Simulation summary

Q: What does TASK give for KHBr2 in R-3m (-1.2% uniaxial strain along [1-100])?
A: The calculated lowest direct bandgap is 7.340 eV.

Q: What does HSEsol give for F6 Pb1 Ti1 in Fm-3m?
A: The calculated lowest direct bandgap is 5.484 eV, the hole effective mass (harmonic mean over directions) is 0.664 m0, the Hill-averaged shear modulus GH is 18.39 GPa, the Hill-averaged Young's modulus is 49.81 GPa, the c11 is 139.1 GPa and the c12 is 15.84 GPa.

Q: What does GGA-PBEsol give for silver aluminum disulfide in R-3m (uniaxial [1-100] strain of -3.6%, laterally clamped)?
A: The calculated lowest direct bandgap is 1.879 eV.
In the lab, AgAlS2 (I-42d) shows a band gap of 3.19 eV (the energy of the direct band-edge exciton, at 300 K, by thermoreflectance spectroscopy, on a single crystal).

Q: What does HSE give for strontium nitride hydride in P-3m1?
A: The calculated lowest direct bandgap is 2.655 eV.

Task: estimate the GGA-PBEsol result for Cs1 F8 P2 Rb1 in C2.
Answer: calculated lowest direct bandgap 4.535 eV

Task: estimate the r2SCAN+D3(BJ) result for Bi1 P4 S4 Sb3 in P1.
Answer: calculated lowest direct bandgap 1.345 eV

Q: What does LAK give for In1 N6 Sc5 in P-3m1?
A: The calculated lowest direct bandgap is 1.861 eV.

Q: What does GGA-PBEsol give for Cs2AlH5 in P4/mmm?
A: The calculated lowest direct bandgap is 2.755 eV.

Q: What does r²SCAN give for In1 O2 Rb1 in R3m (at the lattice parameters of KInO2)?
A: The calculated lowest direct bandgap is 3.314 eV.

Q: What does M06-SX give for Al2O3 in R3m (+2.4% biaxial strain in the (10-10) plane, other dimensions held)?
A: The calculated lowest direct bandgap is 6.195 eV.
Experiment gives unstrained Al2O3 (R-3c) a band gap of 8.8 eV.

Q: What does RS-DDH give for rhombohedral KNbO3 in R3m?
A: The calculated lowest direct bandgap is 4.869 eV.

Q: What does HSE give for Cu4 S6 Si1 Sn1 in Cm ((001) plane strained biaxially by -1.2%)?
A: The calculated lowest direct bandgap is 1.550 eV, the energy difference ΔE with respect to the unstrained lattice is 2.375 meV per atom and the average in-plane stress (tensile positive) is -1.660 GPa.
Experiment gives unstrained Cu2Sn0.5Si0.5S3 (alloy, Cc) a band gap of 1.4 eV.

Q: What does r2SCAN50 give for Al1 As1 In1 P1 in Cc?
A: The calculated lowest direct bandgap is 4.189 eV.

Task: estimate the WC result for Sr2ZnSe2F2 in P-4m2 (on the lattice of Sr2ZnTe2F2).
Answer: calculated lowest direct bandgap 1.290 eV

Task: estimate the GGA-PBEsol result for MgZn2O3 in P3m1 (+4.5% biaxial strain in the (0001) plane, other dimensions held).
Answer: calculated lowest direct bandgap 1.068 eV
Experiment gives MgZn2O3 (alloy, P63mc) a band gap of 3.99 eV (film, optical transmission).

Q: What does optB88-vdW+U give for chalcopyrite copper gallium ditelluride in I-42d (uniaxial [100] strain of +3%, laterally clamped)?
A: The calculated lowest direct bandgap is 0.433 eV.
Experimentally, unstrained CuGaTe2 (chalcopyrite, I-42d) has a band gap of 1.23 eV.

Q: What does rMGGAC give for Al1 Rb1 Si1 in P6_3/mmc (at the lattice parameters of KAlSi)?
A: The calculated lowest direct bandgap is 1.031 eV.

Q: What does rev-vdW-DF2 give for beryllium monosulfide in P4/nmm (at the lattice parameters of BeSe)?
A: The calculated lowest direct bandgap is 3.675 eV.

Task: estimate the GGA-PBEsol result for Al2 As4 In5 P3 in R3m.
Answer: calculated lowest direct bandgap 0.274 eV

Q: What does PBE0-1/3 give for As4 Cd1 Ga2 Ge1 in I-42m (at the lattice parameters of CdGa2SnAs4)?
A: The calculated lowest direct bandgap is 1.526 eV.

Task: estimate the LC-ωPBE result for Hg1 O8 W2 Zn3 in P1 (uniaxial [001] strain of +2.4%).
Answer: calculated lowest direct bandgap 6.606 eV

Q: What does HSE give for As1 Ga4 N1 P2 in Pmm2 (at the lattice parameters of Al4NP2As)?
A: The calculated lowest direct bandgap is 1.103 eV.

Task: estimate the GGA-PBEsol result for Cl2 O4 Pb1 Sb2 Sr1 in Amm2.
Answer: calculated lowest direct bandgap 2.849 eV

Task: estimate the DFT-LDA result for Au1 Na3 O1 in Pm-3m.
Answer: calculated lowest direct bandgap 0.984 eV